MoVSe4 (space group P-6m2)
functional: rMS-RPBEl
maximum site-projected spin moment: 1.082 μ_B

Y2HfO3 (space group I4/mmm)
functional: DFT-PBEsol
N(E) within ~0.2 eV of E_F: 0.440 states/eV per atom
Hill shear modulus: 49.20 GPa
VRH Young's modulus: 134.0 GPa
stiffness matrix element C11: 229.4 GPa
stiffness matrix element C12: 193.2 GPa
stiffness matrix element C13: 72.69 GPa

Al3PBiSb (space group P3m1)
functional: DFT (r2SCAN)
calculated density: 4.520 g/cm3
mean nearest-neighbour (NN) spacing: 2.545 Å
cell parameter a: 4.242 Å
unit-cell edge length c: 20.87 Å
avg. NN distance at the Bi site (4 neighbors): 2.683 Å

stannite-type Cu2CdSiTe4, (001)-plane biaxial strain: +1.5%
functional: hybrid DFT (HSE06)
relative change in the (001) interplanar spacing: -1.813 %

HfTi5N6 (space group P-6m2)
functional: PET-MAD-S 1.6 (machine-learned potential)
remark: without LO-TO splitting
highest-frequency Γ mode without LO–TO splitting: 708 cm-1

lithium fluorosulfate (LiSO3F) (space group C2/m), (001)-plane biaxial strain: +0.75%
functional: HSE06+D3(BJ)
V/N: 12.7 Å3/atom
lab value: unstrained LiSO3F (C2/m): volume = 13.50 Å³/atom (diffraction)

NaLi2Ta3O6 (space group Cm)
functional: DFT-PBEsol
hole eff. mass (directional harmonic avg.): 0.700 m_0
Hill shear modulus: 91.21 GPa
VRH Young's modulus: 230.7 GPa
ν (Hill average): 0.265
longitudinal acoustic velocity (polycrystalline average): 5.537 km s⁻¹

MgYAlSn2 (space group P3m1), lattice parameters set to MgYAlGe2 values
functional: DFT (r2SCAN)
N(E) within ~0.2 eV of E_F: 0.160 states/eV per atom

cubic lanthanum dihydride, ε_biax = +3% in the (110) plane, all other strains zero
functional: DFT (r2SCAN)
mean nearest-neighbour (NN) spacing: 2.491 Å
shortest bond length from La to its first coordination sphere: 2.491 Å
first-shell La bond distance (max.): 2.515 Å

Cr2S3Se (space group P3m1)
functional: r2SCANh
theoretical energy gap: 0.72 eV

ReAlSn (space group I4mm)
functional: DFT-PBEsol
remark: doubtful: the gap is so narrow that the bands may be inverted
electron effective mass m*: 0.39 m_0

Pb5S3Se2 (space group R-3m)
functional: CAM-B3LYP
theoretical energy gap: 3.19 eV

Be2PbSiP4 (space group I-4)
functional: PET-OMat-S (machine-learned potential)
remark: without LO-TO splitting
highest-frequency Γ mode without LO–TO splitting: 598 cm-1

MgScCuSn (space group F-43m), on the lattice of MgScPdSn
functional: AM05
remark: doubtful
N(E) within ~0.2 eV of E_F: 0.380 states/eV per atom
⟨v_F⟩: 4.474 10⁵ m/s

Sr3Ta2O8 (space group R-3m)
functional: r2SCAN+D3(BJ)-ATM
theoretical energy gap: 4.88 eV

LaIrBiO6 (space group P312)
functional: hybrid DFT (HSE06)
N(E) within ~0.2 eV of E_F: 0.137 states/eV per atom
spin polarization P close to the Fermi level: -99.52 %
maximum site-projected spin moment: 0.606 μ_B